compound & space group & case & measured & theory & result \\
\hline
ordered In$_{0.5}$Al$_{0.5}$N & #156 & (0001)-plane biaxial strain: +1.5% & - & DFT (PBEsol) & cell volume per atom 13.3 Å³/atom \\
ZrSnS$_{2}$Se$_{2}$ & #156 & - & - & PBE+D3(BJ) & hole eff. mass (directional harmonic avg.) 0.312 m₀ \\
Ba$_{2}$YZn$_{4}$O$_{8}$ & #65 & - & - & MACE-MPA-0 (machine-learned potential) & cell volume per atom 14.5 Å³/atom \\
CaMnBi$_{2}$ & #129 & - & a = 4.498, c = 11.069 Å (295 K, neutron powder diffraction) & DFT (PBEsol) & cell parameter a 4.447 Å; lattice parameter c 10.53 Å; ρ$_{calc}$ 8.179 g/cm³; average nearest-neighbor distance 3.003 Å; shortest Ca nearest-neighbour distance 3.313 Å; maximum first-shell bond length around calcium 3.502 Å \\